First-principles data

compound  space group  system  theory  remark  result  expt.
MgGa2  #139  zinc incorporated on the magnesium sublattice (Zn_Mg), 1 in 9  HSE  -  ΔE_sub 0.28 eV  -
Na2HSI  P-1  Bi substituting for S, 1 in 6  r²SCAN  -  net spin magnetization integrated over the cell 1 Bohr magnetons  -
ordered Ba1.5Sr1.5Mg  #71  (010) facet, 8.9 Å film  r²SCAN+SOC  -  computed VBM–CBM gap 0.00 eV  -
RbCdGeAs2  #2  neutral xenon interstitial (Xe_i), 40-atom cell, from the pure elements  r²SCAN  -  E_form 2.86 eV  -
ordered Cd0.5Hg0.5S0.75Te0.25  #6  gallium incorporated on the mercury sublattice (Ga_Hg) (next to 3 S and 1 Te), 1 in 8  GAM  -  computed energy gap between occupied and unoccupied states 0.000 eV  -
ScZr3In3  -  (0001) film, about 12 Å thick (on the ordered crystal's own axes), with Cd for the outermost In  GGA-PBEsol  -  average nearest-neighbor distance 2.993 Å; z_max − z_min of the atomic positions 9.857 Å; substituent–host nearest-neighbor distance in the film 3.029 Å  -
Ge6SnSe8  -  neutral selenium vacancy (V_Se) (next to 2 Ge and 1 Sn) in a sheet, 30-atom cell, from the pure elements  GAM  doubtful: it includes the strain energy of another functional's geometry  E_form 0.38 eV  -
TeP2O6F2  #147  two-dimensional crystal, 1 layer  N12-SX  -  electron affinity 2.69 eV  -
TaW3Se6Te2  #187  neutral tungsten vacancy (V_W) (next to 6 Se), 36-atom cell  rVV10  -  density of states within about 0.4 eV of the Fermi energy 0.576 states/eV per atom  -
BeP2  C2/c  Ir substituting for P (site 1 of 5), 1 in 16  LDA  doubtful: it includes the strain energy of another functional's geometry  ΔE_sub 1.71 eV  -
Pd13Te3  #227  -  r²SCAN+SOC  doubtful: it includes the strain energy of another functional's geometry  enthalpy of formation -0.21 eV/atom  -
MgSc2Pd4Sn  #166  (11-20) facet, 4.6 Å film  HISS  -  vacuum work function 3.76 eV  -
ordered Cs0.5Rb0.5LiMoO4  #143  -  HSE06+BSE  -  EB of the lowest-lying direct exciton 3.110 eV; excitation energy of the lowest-lying bright excitonic state 4.244 eV; refractive index at λ = 589 nm from the Bethe–Salpeter equation 1.734  -
TiNiSi-type TiPtGe  -  (001) facet, 3.7 Å film  r²SCAN  -  density of states within about 0.2 eV of the Fermi energy 1.000 states/eV per atom  -
RhZnSn  #216  -  r²SCAN  -  lattice parameter a 6.077 Å  -
In6GaAs3Sb4  #1  phosphorus incorporated on the arsenic sublattice (P_As) (next to 1 Ga and 3 In), 1 in 6  LDA  doubtful: it includes the strain energy of another functional's geometry  ΔE_sub 0.11 eV  -
M-yttrium niobate  -  gadolinium incorporated on the yttrium sublattice (Gd_Y), 1 in 4  r²SCAN  -  ΔE_sub 0.36 eV  -
ScPdZn4  #216  neutral hydrogen interstitial (H_i), 24-atom cell  HSE  -  density of states within about 0.4 eV of the Fermi energy 0.430 states/eV per atom  -
Cu3Nb2O8  #2  -  HISS  not the ground state  computed energy gap between occupied and unoccupied states 3.840 eV; largest on-site spin moment 0.792 Bohr magnetons  ordered moment 0.69 μB (triclinic, polar helicoidal magnetic phase, powder, for Cu, 1.6 K)
chalcopyrite cadmium germanium arsenide  -  copper incorporated on the germanium sublattice (Cu_Ge), 1 in 8  HSE  doubtful: it includes the strain energy of another functional's geometry  ΔE_sub 2.17 eV  -
ordered BaIn0.5Ga1.5  #69  neutral indium vacancy (V_In), 24-atom cell  r²SCAN  -  density of states within about 0.4 eV of the Fermi energy 0.548 states/eV per atom  -
CdI2 (cadmium(II) iodide)  #166  two-dimensional crystal, 4 layers  r²SCAN+D3(BJ)-ATM  -  electron effective mass 0.54 m0  -
Ca3SiO  #74  hafnium incorporated on the calcium sublattice (Hf_Ca) (10-fold site), 1 in 18  GGA-PBEsol  -  ΔE_sub 1.84 eV  -
Y5ScSiSe3S2  #8  -  LDA  doubtful: it includes the strain energy of another functional's geometry  enthalpy of formation -1.93 eV/atom  -